DFT results

NbOBr2 (P-1), sheet, 1 layer / HSE06+D3(BJ) / calculated minimum direct energy gap 2.059 eV
(100) KNaLaNbO5 surface (P4/nmm), 8.6 Å thick film / HSE06 / calculated minimum direct energy gap 4.088 eV
Cu2TiTe3 (P21/m), ultrathin sheet, 1 monolayer / HSE12s (remark: doubtful) / calculated minimum direct energy gap 0.488 eV
(010) LiVF6 surface (C2/m), 10.8 Å thick film / HSE06 / calculated minimum direct energy gap 4.618 eV
B1 ZnO / PBEsol+D3 / calculated minimum direct energy gap 2.184 eV [observed: ZnO (P63mc): band gap = 3.37 eV (powder, 10 K, photoluminescence)]
(11-20) KHBr2 surface (P63/mmc), 5.1 Å thick film / HSE06 / calculated minimum direct energy gap 5.832 eV
(100) In2GaAsSb2 surface (I-4m2), 8.8 Å thick film / HISS+SOC / calculated minimum direct energy gap 1.302 eV
AuTlBr4 (C2/m), ultrathin sheet, 3 layers thick / HSE06 / calculated minimum direct energy gap 1.788 eV
(110) Ca2MgPAs surface (Cmc21), 12.2 Å thick film / HSE06 / calculated minimum direct energy gap 1.435 eV
(110) SnGe2Se2Te surface (Cmc21), 5.7 Å thick film / HSEsol / calculated minimum direct energy gap 1.716 eV
RhTeCl (C2/m), ultrathin sheet, 2 layers thick / HSE06+D3(BJ) / calculated minimum direct energy gap 1.959 eV [observed: bulk RhTeCl (C2/m): band gap = 0.7 eV (295 K, transmission EELS excitation onset)]
(001) Sc2MoO6 surface (P42/mnm), 4.6 Å thick film / HISS / calculated minimum direct energy gap 4.035 eV